Simulation summary

MnNiZn2 (P4/mmm), (110) surface, 3.7 Å film by DFT (LDA) -> electron work function 4.70 eV
pyrite CuS2, sulfur-site bromine, 1 in 16 by DFT-r2SCAN (remark: doubtful: it includes the strain energy of another functional's geometry) -> substitutional energy 0.86 eV
FeB-type TiSi(001) surface, 19.9 Å film by DFT-r2SCAN -> mean density of states in a window of roughly ±0.2 eV centred on EF 0.546 states/eV per atom
monoclinic InGaAl4N6 (No. 8), nitrogen-site oxygen (site 1 of 6), 1 in 24 by MACE-MPA-0 (machine-learned potential) -> substitutional energy -2.35 eV
cubic Ir4In5Ga3 (No. 215), neutral hydrogen interstitial defect, 48-atom cell by DFT-r2SCAN -> largest displacement magnitude among host-lattice atoms 0.147 angstrom
tetragonal MoN(110) surface (No. 139), 4.0 Å film by DFT (LDA) -> electron work function 3.76 eV; vs measured: MoN (phase not stated): work function 5.33 eV (capacitor top electrode material)
wolframite-type ScTaO4 (P2/c), (010) surface, 5.7 Å film by B3LYP -> VBM depth below vacuum 8.45 eV
rhombohedral Al4Se3S (No. 160), aluminum-site gallium (site 1 of 4), 1 in 16 by PBE+D3(BJ) (remark: doubtful) -> c-axis lattice parameter 48.32 angstrom
orthorhombic VNbS4(010) surface (No. 65), 8.3 Å film by DFT-PBE -> electron work function 5.40 eV
trigonal TaWS2Se2 (No. 156), selenium-site arsenic (next to 3 Ta), 12.5% As by DFT (LDA) -> mean density of states in a window of roughly ±0.4 eV centred on EF 0.386 states/eV per atom
monoclinic GaAlS3(010) surface (No. 8), 7.2 Å film by DFT-PBEsol -> surface energy per unit area 0.38 J/m^2
orthorhombic SnGeTi2O8 (No. 47) by rigid-ion Morse (force field) (remark: doubtful: the cell and its end members may not have kept one structure) -> enthalpy of mixing ΔH_mix from the Pmmm end members GeTiO4 and SnTiO4 9.221 meV atom⁻¹
orthorhombic BeZn2S2Te (No. 44), neutral missing tellurium atom, 30-atom cell by DFT-PBE -> average displacement of first-nearest-neighbor atoms away from the defect site -0.130 angstrom, largest displacement magnitude among host-lattice atoms 0.738 angstrom
Hf3S4Se2 (Cm), sheet, 1 layer by DFT (LDA) -> theoretical VBM–CBM gap 0.69 eV
In3GaAl2Sb6 (P-4m2) by DFT-PBEsol -> theoretical E_LUMO − E_HOMO 0.193 eV
rhombohedral Sb2Se3, 2D slab, 2 layers by r²SCAN+rVV10 -> VBM depth below vacuum 5.27 eV; vs measured: Sb2Se3 (orthorhombic, Pbnm setting, Pnma): ionisation energy 5.13 eV ((100) face, XPS valence band edge and secondary electron cut-off)
Sn3S4Se2 (Cm) by DFT (LDA) -> harmonic mean of the directional hole effective masses 1.065 m0
tetragonal Al2SbAs (No. 115), aluminum-site silicon, 1 in 16 by PET-MAD-S 1.6 (machine-learned potential) -> substitutional energy 1.09 eV
monoclinic In3GaP3As (No. 8), indium-site zinc (site 2 of 3), 1 in 12 by DFT-r2SCAN -> substitutional energy 0.76 eV
tetragonal LiZrSiP (No. 129), lithium-site cadmium, 1 in 8 by PET-MAD-S 1.6 (machine-learned potential) -> substitutional energy 1.46 eV
Y3LuO6 (R3), La substituting for Y (site 1 of 3), 1 in 9 by DFT-PBE -> unit cell dimension a 5.793 angstrom, c-axis lattice parameter 15.13 angstrom, average distance from the dopant site to its 6 nearest neighbors 2.446 angstrom, lattice volume change on a per-atom basis 1.383 %
orthorhombic SiGe (No. 44) by DFT-PBE (remark: doubtful: it includes the strain energy of another functional's geometry) -> formation energy per atom 0.03 eV atom⁻¹
rhombohedral Al5N2P2As (No. 160), neutral copper interstitial defect, 30-atom cell by DFT-PBEsol -> largest displacement magnitude among host-lattice atoms 1.296 angstrom
L11 NiCu(10-10) surface, 4.9 Å film by DFT (LDA) -> nearest-neighbor distance averaged over all atoms 2.378 angstrom, film thickness t from the outermost nuclear positions 4.148 angstrom, minimum interatomic distance 2.325 angstrom
RbK3Hg2O4 (Amm2) by DFT-PBEsol -> formation energy per atom -1.10 eV atom⁻¹
α-MgCl2 (No. 166), 2D slab, 1 layer by HSE06@PBE -> VBM depth below vacuum 9.20 eV
BiSbSTe2 (C2/m), (010) surface, 6.3 Å film by DFT-PBE -> surface energy per unit area 0.33 J/m^2
monoclinic Ge3Si3N8 (No. 6) by DFT-PBEsol -> unit cell dimension a 7.822 angstrom, lattice constant b 2.996 angstrom, c-axis lattice parameter 7.847 angstrom
2H-TaS2 (No. 194), 2D slab, 2 layers by vdW-DF-C09 -> mean density of states in a window of roughly ±0.2 eV centred on EF 0.746 states/eV per atom
rhombohedral SrHfCO (No. 160) by DFT-PBE -> theoretical minimum direct band gap 0.990 eV
rhombohedral HfTa4C5 (No. 166) by DFT-PBEsol -> mean density of states in a window of roughly ±0.4 eV centred on EF 0.282 states/eV per atom
L10 MnGa (P4/mmm), (110) surface, 5.8 Å film by DFT-r2SCAN -> magnetic moment per atom 1.78 μ_B/atom